At the PBE level, the (10-10) surface of AuAg [R-3m] (5.9 Å film) shows an E$_{vac}$ − E$_{F}$ of 4.76 eV. According to PBE, the (100) surface of HfTiGe2Si2 [C2] (6.6 Å film) has an average nearest-neighbor distance of 2.627 Å, a height difference between the highest and lowest nuclei in the film of 4.625 Å and a shortest interatomic distance of 2.529 Å. At the MACE-MPA-0 (machine-learned potential) level, a sheet of WTiTe3Se shows a mixing energy relative to isostructural WTiTe$_{4}$ and WTiSe$_{4}$ sheets of -10.53 meV per atom. Measurements on Al2O3 (phase not stated) find a mean surface energy of 0.905 J/m² (polycrystal). At the PBE+D3 level, the (1 0 0) surface of theta-Al$_{2}$O$_{3}$ (11.6 Å film) shows a γ$_{surf}$ of 0.93 J/m². At the PBEsol level, NiSi [Pmmn] (under +0.75% of biaxial strain in the (001) plane) shows a N(E) within ~0.4 eV of E$_{F}$ of 0.284 states/eV per atom. Experiment gives As2S1.5Se1.5 (amorphous) an optical gap of 2.0 eV. At the HSE06@PBE level, ordered As$_{2}$S$_{1.5}$Se$_{1.5}$ [Cm, No. 8] shows a calculated band gap E$_{g}$ of 1.19 eV. In experiments on BaTiO3 (P4mm), the volume is 12.85 Å³/atom (diffraction). According to MACE-MPA-0 (machine-learned potential), tetragonal BaTiO3 [P4mm] has a volume per atom of 13.4 Å^3/atom. At the PBE0@PBE level, a (0001) film of Ge3N4 (about 8 Å thick, with As for the outermost N) shows an ionization potential of 6.74 eV. According to PBE, titanium vanadium oxide (TiVO$_{4}$) [Pc, No. 7] has a unit-cell parameter a of 5.494 Å, a unit cell dimension b of 4.607 Å and a lattice parameter c of 5.454 Å. At the PBE level, ordered AlP$_{0.6}$As$_{0.4}$ [Imm2, No. 44] (remark: doubtful: it includes the strain energy of another functional's geometry) shows a ΔE$_{f}$ of -0.57 eV/atom. According to PBEsol, GaInTeSe [Ima2, No. 46] has a density ρ of 6.101 g/cc, an average nearest-neighbor distance of 2.689 Å, a unit-cell parameter a of 6.450 Å, a unit cell dimension b of 8.138 Å, a lattice parameter c of 8.112 Å and an average distance d$_{avg}$ from Se to the 2 nearest atoms of 2.441 Å. At the PBEsol level, intermetallic Fe$_{2}$Ni [C2/m, No. 12] shows a calculated band gap E$_{g}$ of 0.00 eV. At the PBE level, Cd$_{Ga}$ in gallium molybdenum oxide (Ga$_{2}$MoO$_{6}$) [P4$_{2}$/mnm, No. 136] (1 in 8) shows a net spin magnetization integrated over the cell of 0.909 μ_B and a maximum atom-resolved spin moment of 0.367 μ_B. According to HSE06@PBE, a sheet of Pt$_{2}$Pd$_{2}$TeSe$_{3}$S$_{4}$ (remark: doubtful) has an electron affinity (EA) of 3.79 eV. According to PET-OMat-S (machine-learned potential), the (010) surface of SnGeN2 [Ima2] (3.8 Å film) has a γ$_{surf}$ of 0.95 J/m². At the rev-vdW-DF2 level, a sheet of WMoSe2Te2 [Pm] (1 layer) shows an average nearest-neighbor distance of 2.602 Å, a geometric thickness (center to center of the outermost atoms) of 3.784 Å, a unit-cell parameter a of 3.414 Å and a unit cell dimension b of 5.887 Å.